Calculated properties

compound & space group & system & functional & remark & result & measured \\
\hline
O4 Pt1 Ti1 & P2$_1$/m & - & DFT (r2SCAN) & - & net magnetization 0.00 μ_B/atom & - \\
Ga2 Mo3 Ti3 & R32 & - & a learned potential, on a structure that the potential relaxed and DFT didn't & - & MLIP-relaxed volume (no DFT relaxation) 15.46 Å³/atom; energy of formation ΔE$_f$ from a machine-learned interatomic potential at the geometry optimized with that potential rather than DFT -0.264 eV per atom; ΔE$_{MLIP}$ vs. competing phases (MLIP-relaxed, not DFT-relaxed) 72 meV per atom & - \\
As1 Ga1 Se1 Si1 & P$\bar{6}$m2 & - & hybrid DFT (HSE06) & - & calculated band gap E$_g$ 1.06 eV & - \\
Mg4 N1 Sc2 & P$\bar{3}$m1 & spin-orbit: if heavy & phonons alone in r2SCAN, at 300 K & - & resistivity due to phonon scattering at room temperature, calculated with the r2SCAN functional and any correction for spin-orbit interaction 14.82 μΩ·cm; r2SCAN electron mean free path at room temperature, including any spin-orbit correction 11.4 nm & - \\
Ba4 Sb4 Zr1 & P$\bar{1}$ & - & hybrid DFT (HSE06) & - & calculated band gap E$_g$ 1.24 eV & - \\
Ba2 N2 Zn1 & I4/mmm & - & DFT (r2SCAN) & - & mean atomic volume 22.5 Å³/atom & volume 22.51 Å³/atom (diffraction) \\
Ge3 Mg1 Te4 & R3m & temperature: 600, bands: hse06, carriers: holes, doping: 19 & AMSET without the carriers' screening of phonons (r2SCAN's bands fitted to HSE06's, with spin-orbit coupling) & - & Seebeck coefficient calculated with AMSET at 600 K and a hole concentration of 10¹⁹ cm⁻³ 297 μV/K; (S²σ)_max for hole doping (AMSET, T = 600 K) 38.2 μW/(cm K²); p-type PF_max (AMSET, best axis, 600 K) 42.5 μW/(cm K²); p-type power factor anisotropy at 600 K (AMSET, best-axis peak over worst-axis value at the same doping) 1.4; maximum p-type thermoelectric figure of merit at 600 K (assumed κ$_L$) 0.98 & - \\
AlSF & I-4m2 & (101) surface & DFT (r2SCAN) & may be polar & surface energy 0.63 J m⁻² & - \\
F6 N1 O1 P1 & Cm & - & HSE06+D3 & - & mean atomic volume 12.4 Å³/atom & - \\
hexagonal ReB$_2$ & P6$_3$/mmc & spin-orbit: if heavy & Ziman's formula (on r2SCAN's electron-phonon coupling, with PBEsol's spin-orbit correction) & - & (1/ρ)(dρ/dT) of the phonon-limited resistivity at room temperature in r2SCAN with any SOC correction 0.456 % per K & - \\
O14 Sr5 W3 & P2$_1$/c & - & r2SCAN+U & - & ρ 6.54 g/cm3; formation energy with respect to competing phases 63 meV per atom & - \\
Bi2 Ge1 Se4 & R$\bar{3}$m & - & Meep, on r2SCAN+D4 with the gap of HSE06 & - & wire-grid PER at 365 nm 39.8 dB; wire-grid transmittance T at λ = 365 nm 70 % & - \\
Na2N & Imm2 & - & rev-vdW-DF2 & - & mean atomic volume 24.6 Å³/atom & - \\
Cd1 P2 Sn1 & P$\bar{4}$m2 & temperature: 300 & Boltzmann equation in PET-MAD, on a structure that the potential relaxed and DFT didn't & - & wave-like tunneling fraction of κ$_L$ at room temperature from the Boltzmann transport equation with a machine learning potential 0.12 %; fraction of the scattering of heat-carrying phonons arising from four-phonon (4ph) processes at room temperature in a Boltzmann transport calculation with a machine learning interatomic potential (MLIP) 18.7 %; mean free path above which phonons carry half of the heat at room temperature (Boltzmann transport, machine-learned potential) 222.6 nm; κ$_L$ along a at room temperature (MLIP, BTE) 21.32 W m-1 K-1; BTE-calculated LTC along the b axis at room temperature using a machine-learning force field (MLFF) 21.32 W m-1 K-1; c-axis κ$_{lat}$ at room temperature from Boltzmann transport with a machine-learned force field 20.19 W m-1 K-1 & Cd1 P2 Sn1 (chalcopyrite, I-42d): thermal conductivity 14 W/(m K) (300 K) \\
Cs3RbPb2Ge2 & I-42d & - & r2SCAN+rVV10 & - & mean atomic volume 41.1 Å³/atom & - \\
O6 Sr1 Ta2 & Amm2 & - & DFT (r2SCAN) & - & G-modulus 95 GPa; Young's modulus 240 GPa & - \\
Ga1 In1 P2 & Pmn2$_1$ & bands: hse06, direction: fastest, kelvin: 300, field: 20, length: 50 & ensemble Monte Carlo (on r2SCAN's valleys corrected by HSE06) & - & mean electron velocity over the first 50 nm of travel (E = 20 kV/cm) 1.20 10⁷ cm/s; electron mobility parallel to the electric field (Monte Carlo) 1400 cm²/(V s) & - \\
BaBe2As2 & P-3m1 & - & DD-r2SCANH with spin-orbit coupling & - & difference between the lowest direct and fundamental band gaps (E$_{dir}$ − E$_g$) in DD-r2SCANH 0.46 eV & - \\
Ga2 Se5 & I4/m & - & r2SCANh & - & heat of formation -0.47 eV per atom & - \\
Al3 H2 O6 Pt1 & P$\bar{3}$m1 & - & DFT (r2SCAN) & - & B$_0$ 221 GPa & - \\
alpha-Hg$_2$MoO$_4$ & - & - & hybrid DFT (HSE06) & - & calculated direct gap E$_g$^dir 2.76 eV; bandgap calculated with spin–orbit coupling (SOC) 2.66 eV & - \\
O7 Ti1 V2 & P1 & - & r2SCAN+U & without LO-TO splitting & highest Γ-point phonon frequency 1063 cm⁻¹ & - \\
Hf2 Mo3 Si1 & P6$_3$/mmc & - & DFT (r2SCAN) & - & heat of formation -0.36 eV per atom & - \\
N2 Nb1 Ta1 (10$\bar{1}$1) & P$\bar{6}$ & - & DFT (r2SCAN) & - & surface energy 2.88 J m⁻² & - \\